First-principles data

crystal; symmetry; system; theory; remark; volume [A^3/atom]; experimental value
cubic aluminum antimonide; -; -; DFT-PBEsol; doubtful; 29.2; volume 28.86 Å³/atom (diffraction)
CrRe2MoO12; P4mm, No. 99; -; SevenNet-0 (machine-learned potential); -; 14.0; -
AsNbO4; Pna21; +2.4% uniaxial strain along [001]; DFT-PBEsol; -; 13.3; -
NbWO5; I4mm, No. 107; -; CHGNet 0.3.0 (machine-learned potential); -; 18.9; -
HfSi2C3; P3m1; -; LAK; -; 12.9; -
Al3PAsSb; P3m1, No. 156; -; DFT-PBE; -; 24.7; -
CrSb2; Fdd2; +3% biaxial strain in the (010) plane; DFT-PBE; -; 24.1; unstrained CrSb2 (Pnnm): volume 22.59 Å³/atom (diffraction)
ordered ScSbS1.5Se1.5; R3m, No. 160; at 1 gigapascals; PBE+D3(BJ); -; 22.9; -
BaSrTiSnO6; Pmmm, No. 47; -; DFT-r2SCAN; -; 13.1; -
TaVN2; Amm2, No. 38; (001) in-plane biaxial strain of -0.8%; DFT-PBE; -; 9.8; -
α-lithium aluminum oxide; R-3m, No. 166; -1.5% [0001] uniaxial strain; RPBE; -; 8.4; unstrained LiAlO2 (P41212): volume 10.43 Å³/atom (345 K, diffraction)
K2NaGaCl6; Fm-3m; -; DFT-PBEsol; doubtful; 25.4; -
HfTiN; Cmmm, No. 65; +2.4% [010] uniaxial strain; DFT-PBEsol; -; 13.7; -
LuSe; F-43m; -; PET-OMAD-S (machine-learned potential); -; 29.0; LuSe (Fm-3m): volume 21.67 Å³/atom (diffraction)
layered perovskite Sr2MoO4; -; at 12 gigapascals; DFT-PBEsol; -; 12.9; -
BiNbSe4; P-6m2, No. 187; -; optB88-vdW; -; 26.2; -
β-magnesium silicide; -; -; vdW-DF-cx; -; 21.8; volume 21.34 Å³/atom (diffraction)
alpha-quartz germania; P3121, No. 152; -; PW91; -; 14.4; volume 13.53 Å³/atom (diffraction)
cobalt; Fd-3m, No. 227; -; DFT (LDA); -; 10.5; Co (Fm-3m): volume 11.17 Å³/atom (diffraction)
V2NbW2C5; R-3m, No. 166; at 10 gigapascals; DFT-PBEsol; -; 9.6; -
GeSiCSn; R3m, No. 160; -; rev-vdW-DF2; -; 18.4; -
BaSrTi2O6; P4/mmm; -; DFT (LDA); -; 11.9; -
silver niobium oxide; R3c, No. 161; -; BLYP; -; 13.2; AgNbO3 (Pbcm): volume 12.15 Å³/atom (292 K, diffraction)
B4 magnesia; -; (11-20) in-plane biaxial strain of +3%; SCAN; -; 12.0; unstrained MgO (Fm-3m): volume 9.34 Å³/atom (diffraction)
coesite (silicon dioxide); -; (001) in-plane biaxial strain of +0.75%; BKS (force field); -; 11.7; unstrained SiO2 (C2/c): volume 11.45 Å³/atom (diffraction)
ScNb2; P63/mmc, No. 194; -; PW91; -; 19.4; -
ordered Ge0.4Si0.6; R-3m, No. 166; (11-20) in-plane biaxial strain of +4.5%; PET-OMAD-S (machine-learned potential); -; 22.5; -
Au3Hg2; C2/m, No. 12; -; DFT-PBEsol; -; 18.5; -
ordered Ge1.5Si1.5N4; Pm, No. 6; +1.5% [100] uniaxial strain; DFT-PBE; -; 11.7; -
Cd2SO; P4/mmm, No. 123; (110) in-plane biaxial strain of +0.5%; DFT-PBE; -; 17.4; -
PbGe; F-43m, No. 216; -; DFT (LDA); -; 31.2; -
Ga3AsSb2; Imm2, No. 44; +0.5% [010] uniaxial strain; PET-OMAD-S (machine-learned potential); -; 26.5; -